DFT results

When NaRhSe2 (R-3m, rhombohedral) is calculated with BEEF-vdW, the cell volume per atom is 21 Å^3/atom.
When CsKCAs2 (Cm, monoclinic) ((1+1) SL) is calculated with PET-OMAD-S (machine-learned potential), the cell volume per atom is 35 Å^3/atom.
We ran WC on TaPt2Ni (I4/mmm) and found that its cell volume per atom is 14 Å^3/atom.
When Pt2B (P63/mmc, hexagonal) is calculated with vdW-DF3-opt1, the cell volume per atom is 13 Å^3/atom.
We ran r²SCAN on CdHgZn4Se2Te4 (C222) (1 + 1 superlattice) and found that its cell volume per atom is 26 Å^3/atom.
We ran DFT-LDA on hcp Al and found that its cell volume per atom is 16 Å^3/atom. Experimentally, Al (Fm-3m) has a volume of 16.41 Å³/atom (diffraction).
When BiSbNb2O8 (Cm, monoclinic) ((2+2) SL) is calculated with HSE, the cell volume per atom is 14 Å^3/atom.
We ran SevenNet-l3i5 (machine-learned potential) on Ba6SnGeO2 (P4/mmm, tetragonal) ((1+1) SL) and found that its cell volume per atom is 33 Å^3/atom.
When Hf2C (Fd-3m, cubic) is calculated with PET-OMAD-S (machine-learned potential), the cell volume per atom is 16 Å^3/atom.
We ran r²SCAN on MgSnPAs (Cc, monoclinic) and found that its cell volume per atom is 26 Å^3/atom.
We ran GGA-PBEsol on Ir4CoPtNi2 (P-4m2, tetragonal) ((1+1) SL) and found that its cell volume per atom is 13 Å^3/atom.
When La2Cu2Zn4SiGe (Pmm2) (1 + 1 superlattice) is calculated with GGA-PBEsol, the cell volume per atom is 18 Å^3/atom.
When TiRhCu4 (F-43m, cubic) is calculated with SOGGA, the cell volume per atom is 12 Å^3/atom.
We ran GGA-PBEsol on ZrSnSi2O8 (P2/c) (2 + 2 superlattice) and found that its cell volume per atom is 10 Å^3/atom.
We ran r²SCAN on YPt2B2C (I4/mmm, tetragonal) and found that its cell volume per atom is 13 Å^3/atom.
When wurtzite MgSe is calculated with B1WC, the cell volume per atom is 26 Å^3/atom.
When BaSrSe4Te2 (P21, monoclinic) ((2+2) SL) is calculated with r²SCAN, the cell volume per atom is 29 Å^3/atom.
When HfFe2Al (Fm-3m, cubic) is calculated with GGA-PBEsol, the cell volume per atom is 13 Å^3/atom.
We ran GGA-PBEsol on TiTaRuNi3 (R3m, rhombohedral) and found that its cell volume per atom is 13 Å^3/atom.
We ran MACE-MPA-0+D3(BJ) (machine-learned potential) on BaSr2TeS2 (Cc, monoclinic) and found that its cell volume per atom is 32 Å^3/atom.
When AlInGa2As4 (Pc, monoclinic) ((2+2) SL) is calculated with r²SCAN, the cell volume per atom is 24 Å^3/atom.
We ran GGA-PBEsol on AgCuAuInBi2 (Pm, monoclinic) ((2+2) SL) and found that its cell volume per atom is 23 Å^3/atom.
We ran PET-OMat-S (machine-learned potential) on Ni6MnBi (R-3m, rhombohedral) ((2+2) SL) and found that its cell volume per atom is 13 Å^3/atom.
We ran GGA-PBEsol on Ta2Co (I4/mcm, tetragonal) and found that its cell volume per atom is 15 Å^3/atom. Experiment gives it a volume of 15.49 Å³/atom (diffraction).
We ran GGA-PBEsol on BaLiAs (Cmcm, orthorhombic) and found that its cell volume per atom is 31 Å^3/atom.
We ran EAM (force field) on Au4TiCu (C2/m, monoclinic) ((2+2) SL) (remark: doubtful: it relaxed to a cell whose proportions differ from the given one's by over 8%) and found that its cell volume per atom is 16 Å^3/atom.
We ran SevenNet-l3i5 (machine-learned potential) on cubic BaSnO3 (Pm-3m) and found that its cell volume per atom is 15 Å^3/atom. Experiment gives it a volume of 13.87 Å³/atom (diffraction).
We ran r²SCAN on tetragonal Mo2B and found that its cell volume per atom is 12 Å^3/atom. In experiments on it, the volume is 12.15 Å³/atom (diffraction).
We ran PET-OMat-S (machine-learned potential) on Fe2RbSe2 (I4/mmm, tetragonal) and found that its cell volume per atom is 22 Å^3/atom.
We ran GGA-PBEsol on Lu2TaNbO8 (P-1, triclinic) ((2+2) SL) and found that its cell volume per atom is 12 Å^3/atom.
We ran r²SCAN on Ta3Ni2 (I4/mmm, tetragonal) and found that its cell volume per atom is 15 Å^3/atom.
We ran GGA-PBEsol on MgVIrZn (F-43m) and found that its cell volume per atom is 14 Å^3/atom.